First-principles data

## monoclinic Ge2BiSb3Te8 (Pm)
DFT-LDA results
remark: doubtful: it includes the strain energy of another functional's geometry
E_form: -0.09 eV/atom

## orthorhombic Bi3La4Te (Cmmm)
HSE06 hybrid DFT results
calculated energy gap: 0.00 eV

## hexagonal PbTaSe2 (P6_3/mmc)
SevenNet-l3i5 (machine-learned potential) results
atomic volume: 24.8 A^3/atom
experiment: PbTaSe2 (P-6m2): volume 23.96 Å³/atom (diffraction)

## monoclinic Pd3Ni3Co2 (P2/m), under uniaxial strain of +1% in the [010] direction
DFT (PBEsol) results
a: 4.381 Å
unit-cell parameter b: 2.639 Å
cell length c: 8.599 Å
ρ_calc: 10.49 g/cm^3
average distance from each atom to its closest neighbor: 2.513 Å
min. Ni–1NN distance: 2.480 Å

## orthorhombic Mg3TeSe2 (Immm), +2% biaxial strain parallel to (010)
PET-OMat-S (machine-learned potential) results
atomic volume: 23.5 A^3/atom

## AlB2-type MgB2
GW (G0W0@PBE) results
calculated energy gap: 0.00 eV
experiment: band gap 0 eV (a metal, no gap)

## rhombohedral RhAuO2 (R-3m), [1-100]–[0001] shear strain: +3.6%
mBJ results
calculated energy gap: 1.11 eV

## orthorhombic Sr2Ba2Se3Te (Pmmm), -1% biaxial strain parallel to (001)
DFT (PBEsol) results
atomic volume: 34.1 A^3/atom

## trigonal Zr3Sc2N4 (P-3m1)
DFT (PBEsol) results
atomic volume: 12.9 A^3/atom

## triclinic C18H10F3NO6S4 (P-1), at a pressure of 1 GPa
rVV10 results
d_max from F to its first coordination shell: 1.368 Å
volume change: -5.654 %

## AlCl3 (R-3)
HSEsol results
calculated lowest direct bandgap: 6.794 eV

## orthorhombic CoVSi (Pnma), +3% biaxial strain parallel to (010)
DFT (PBEsol) results
atomic volume: 11.9 A^3/atom
experiment: unstrained CoVSi (Pnma): volume 12.23 Å³/atom (293 K, diffraction)

## MgPd6In (P4/mmm)
PET-OMAD-S (machine-learned potential) results
elastic stiffness c44: 75.33 GPa
isotropic Poisson ratio (VRH): 0.377
polycrystalline P-wave velocity: 4.396 km s⁻¹
S-wave velocity of the polycrystalline material: 1.954 km s⁻¹
Debye temperature ΘD from the average sound velocity: 264.6 K

## MnPdPt2Ni2 (P2/m), on the lattice of MnFePt2Ni2
DFT (PBEsol) results
average distance from each atom to its closest neighbor: 2.538 Å
avg. NN distance at the Pd site (12 neighbors): 2.610 Å

## zircon-type HfSiO4, under uniaxial strain of -1% in the [001] direction
HSE06 hybrid DFT results
atomic volume: 10.6 A^3/atom
experiment: unstrained HfSiO4 (I41/amd): volume 10.73 Å³/atom (diffraction)

## trigonal Al2Cr3MoC2 (P3m1)
r2SCAN+rVV10 results
atomic volume: 11.4 A^3/atom

## trigonal ZnCo3Re2 (P-3m1)
r2SCAN meta-GGA results
calculated energy gap: 0.00 eV

## monoclinic Al5N2Sb3 (Cm)
DFT (PBEsol) results
E_form: -0.39 eV/atom

## tetragonal NiSr3N2O (P4/mmm)
HSE06 hybrid DFT results
maximum site-projected spin moment: 1.214 μB

## trigonal BeNa2GeSb2 (P3m1)
HSE06 hybrid DFT results
E_form: -0.22 eV/atom

## monoclinic SiF4 (C2/c)
r2SCAN meta-GGA results
electron band mass: 0.65 m_0

## monoclinic Ga4Se3S (Cm), [010]–[100] shear strain: +1.5%
r2SCAN+D3(BJ) results
calculated lowest direct bandgap: 1.587 eV

## C54 Al2Ru, -2% biaxial strain parallel to (001)
HSE12 results
calculated energy gap: 0.67 eV
experiment: unstrained Al2Ru (Fddd): band gap 0.3 eV (polycrystal, 95% dense, Arrhenius fit of resistivity above 500 K)

## CBr3F3Ge (C2/m), at 1 GPa
HSE06+D3 results
a: 12.13 Å
unit-cell parameter b: 9.249 Å
cell length c: 6.586 Å
ρ_calc: 3.429 g/cm^3
average distance from each atom to its closest neighbor: 1.770 Å
min. C–1NN distance: 1.339 Å

## β-GaAgO2
HSE06 hybrid DFT results
strong optical absorption onset E_onset at 10 μm⁻¹: 4.378 eV
reflectance R at λ = 589 nm: 12.05 %
n(589 nm): 2.058
k (589 nm): 0.092
n(193 nm): 1.972
k (193 nm): 0.445

## orthorhombic Hg2Mg2S3Se (Cmm2)
MACE-MPA-0 (machine-learned potential) results
shear modulus (VRH average): 16.23 GPa
VRH Young's modulus: 43.77 GPa
isotropic Poisson ratio (VRH): 0.349
polycrystalline P-wave velocity: 3.750 km s⁻¹
S-wave velocity of the polycrystalline material: 1.807 km s⁻¹
Debye temperature ΘD from the average sound velocity: 203.9 K

## rhombohedral Pt3MgLiSi (R3m)
PET-OMAD-S (machine-learned potential) results
shear modulus (VRH average): 69.13 GPa
VRH Young's modulus: 180.0 GPa
elastic stiffness c11: 272.7 GPa
elastic stiffness c12: 99.16 GPa
elastic stiffness c13: 91.50 GPa
elastic stiffness c33: 252.8 GPa

## trigonal CuBaSO6 (P312)
r2SCAN meta-GGA results
atomic volume: 12.9 A^3/atom

## rocksalt HfN (Fm-3m), under uniaxial strain of +2.4% in the [111] direction
revTPSS results
atomic volume: 11.6 A^3/atom
experiment: unstrained HfN (Fm-3m): volume 11.53 Å³/atom (diffraction)

## trigonal PdCo9Fe2 (P3m1), under uniaxial strain of +1% in the [0001] direction
r2SCAN meta-GGA results
net spin moment: 1.77 μ_B/atom

## Sc4Mn2Fe2Si3Ge (Pm), +1.5% biaxial strain in the (010) plane
HSE12 results
net spin moment: 1.11 μ_B/atom

## AuCu3-type Sn3Y
MACE-MPA-0 (machine-learned potential) results
atomic volume: 26.3 A^3/atom